DFT results

Formula & Symmetry & measured & Functional & Result \\
\hline
Cs1 Se2 Te4 & P1 & - & r2SCAN+rVV10 & electrons per atom (filled shells, Cs 5p) 6.0; band centre from the valence band top (filled shells, Cs 5p) -8.34 eV; electrons per atom (filled shells, Te 5s) 1.9; band centre from the valence band top (filled shells, Te 5s) -10.97 eV; electrons per atom (filled shells, Te 5p) 4.0; band centre from the valence band top (filled shells, Te 5p) -2.68 eV \\
CaLa$_{2}$Au$_{3}$ intermetallic & Cmmm & - & r2SCAN meta-GGA & bulk modulus 62 GPa \\
Mg$_{4}$RhIn$_{3}$ intermetallic & P4/mmm & - & r2SCAN meta-GGA & unscreened plasma energy of free electrons 7.27 eV; least unscreened plasma energy over polarisations 7.00 eV; lowest plasmon 11.92 eV; plasmonic quality −ε1/ε2 at 633 nm 1.4; sunlight absorbed by an opaque piece 20 %; daylight through a 10 nm film 23 % \\
CuAu$_{4}$Sn intermetallic & Pmmm & - & r2SCAN meta-GGA & interband ε2 (0.5 eV) 101; interband ε2 (0.75 eV) 74; interband ε2 (1 eV) 44; interband ε2 (1.25 eV) 27; interband ε2 (1.5 eV) 20; interband ε2 (2 eV) 14 \\
VMnSi$_{4}$ (vanadium manganese silicide) & C2/m & - & r2SCAN with spin–orbit coupling & spin magnetisation 0.11 T \\
BaAgGaGe$_{2}$ (barium silver gallium germanide) & I$\bar{4}$m2 & - & r2SCAN meta-GGA & states at the Fermi level 0.20 per eV per atom \\
BaBe$_{2}$MnCl$_{8}$ (barium beryllium manganese chloride) & R$\bar{3}$ & - & r2SCAN+U & field gradient Vzz (Ba) 0.23 ×10²¹ V/m²; field gradient's asymmetry (Ba) 0.00; quadrupole coupling size (Ba) 1.31 MHz; highest NQR line (Ba) 0.656 MHz; field gradient Vzz (Be) -0.032 ×10²¹ V/m²; field gradient's asymmetry (Be) 0.00 \\
Br1 Ni1 O1 & P4/nmm & - & r2SCAN+U+rVV10 & mean Bader charge (Ni) 1.31 e; mean Bader charge (O) -1.21 e; mean Bader charge (Br) -0.10 e \\
BaPt$_{2}$Bi$_{2}$ intermetallic & P2$_{1}$/m & - & r2SCAN+rVV10 & density 12.1 g/cm³ \\
Cs$_{3}$K$_{2}$HgF$_{9}$ (cesium potassium mercury fluoride) & P$\bar{3}$m1 & - & r2SCAN meta-GGA & effective density of valence states at 300 K 7.5e+20 per cm³; distance to the next valence band of its spin 0.00 eV; distance to the valence top of the other spin 0.10 eV \\
Y$_{2}$AuGe$_{2}$ (yttrium gold germanide) & P4/mbm & - & r2SCAN meta-GGA & plasma frequency 3.76 eV; rms Fermi velocity 5.25 ×10⁵ m/s; resistivity times mean free path 19.4 ×10⁻¹⁶ Ω m²; lowest plasma frequency 3.56 eV; highest plasma frequency 3.86 eV; resistivity times mean free path along best axis 18.1 ×10⁻¹⁶ Ω m² \\
Ca$_{2}$Ni$_{2}$Zn$_{3}$ intermetallic & C2/m & - & r2SCAN meta-GGA & bulk modulus 66 GPa \\
Co1 P1 Se1 & Pbca & - & r2SCAN meta-GGA & bulk modulus 138 GPa \\
PtO$_{2}$ (platinum oxide) & Cmce & PtO2 (P-3m1): band gap 1.3 eV (film, optical) & HSE06 hybrid DFT & computed least direct gap 3.47 eV; computed band gap with spin-orbit coupling 3.15 eV; computed least direct gap with spin-orbit coupling 3.47 eV \\
Ca$_{3}$AlAs$_{3}$ (calcium aluminum arsenide) & Pnma & - & r2SCAN meta-GGA & distance to the next valence band 0.00 eV \\
Ti$_{6}$AuSn intermetallic & Pm$\bar{3}$ & - & r2SCAN meta-GGA & formation energy -0.36 eV per atom \\
Ta2NbB4 & Immm & - & r2SCAN meta-GGA & elastic constant (C11) 591 GPa; elastic constant (C12) 183 GPa; elastic constant (C13) 140 GPa; elastic constant (C22) 510 GPa; elastic constant (C23) 182 GPa; elastic constant (C33) 599 GPa \\
PtTi3N2 & P63/mmc & - & r2SCAN meta-GGA & resistivity times mean free path along worst axis 20.4 ×10⁻¹⁶ Ω m² \\
sodalite (Na$_{4}$Al$_{3}$Si$_{3}$O$_{12}$Cl) & - & - & HSE06 hybrid DFT & computed band gap 6.51 eV \\
Sr6MnO8 & Fm-3m & - & r2SCAN+U shifted to the HSE06 gap & refractive index at long wavelengths 1.90; electronic permittivity 3.61; refractive index at 589 nm 1.97; Abbe number 18; onset of direct absorption at 1 per μm 3.62 eV; computed onset above band gap 0.27 eV \\
Co$_{2}$IrGa$_{3}$ intermetallic & P4/mmm & - & r2SCAN meta-GGA & reflectance (450 nm) 43 %; reflectance (550 nm) 47 %; reflectance (633 nm) 50 %; reflectance (650 nm) 50 % \\
BaAg4 & Fmmm & - & r2SCAN meta-GGA & interband ε2 (0.5 eV) 46; interband ε2 (0.75 eV) 47; interband ε2 (1 eV) 40; interband ε2 (1.25 eV) 26; interband ε2 (1.5 eV) 19; interband ε2 (2 eV) 13 \\
Y$_{6}$Mg$_{23}$Sb (yttrium magnesium antimonide) & Fm$\bar{3}$m & - & r2SCAN meta-GGA & mean Bader charge (Y) 1.33 e; mean Bader charge (Mg) -0.26 e; mean Bader charge (Sb) -2.11 e \\
C17H13IN2O2Pd & P-1 & - & r2SCAN+rVV10 & electrons per atom (filled shells, N 2p) 3.4; band centre from the valence band top (filled shells, N 2p) -5.15 eV; electrons per atom (filled shells, H 1s) 0.7; band centre from the valence band top (filled shells, H 1s) -6.34 eV; electrons per atom (filled shells, Pd 4d) 8.9; band centre from the valence band top (filled shells, Pd 4d) -1.67 eV \\